Simulation summary

At the DFT (r2SCAN) level, Ti3N (P6322, No. 182) shows a calculated E_gap of 0.00 eV.
At the hybrid DFT (HSE06) level, BaCaW2S8 (I-4, No. 82) shows a calculated E_gap of 1.98 eV.
According to hybrid DFT (HSE06), AgTaPt2 (Pmm2, No. 25) has a calculated E_gap of 0.00 eV.
According to hybrid DFT (HSE06), Cs2LiInCl6 (P-3m1, No. 164) has a calculated E_gap of 5.05 eV.
At the optB86b-vdW level, MgZn3Te4 (P-43m) (+3% biaxial strain in the (110) plane) shows a calculated E_gap of 0.92 eV. Measurements on unstrained MgZn3Te4 (alloy, F-43m) find a band gap of 2.4 eV (UV-vis-NIR transmittance).
According to RS-DDH, Cu2HfBr6 (R-3, No. 148) has a calculated E_gap of 3.42 eV.
According to hybrid DFT (HSE06), YNiSiN (P4/nmm, No. 129) has a calculated E_gap of 0.00 eV.
According to PBEsol+D3, K2Mg2AsSb (P4mm, No. 99) has a calculated E_gap of 1.11 eV.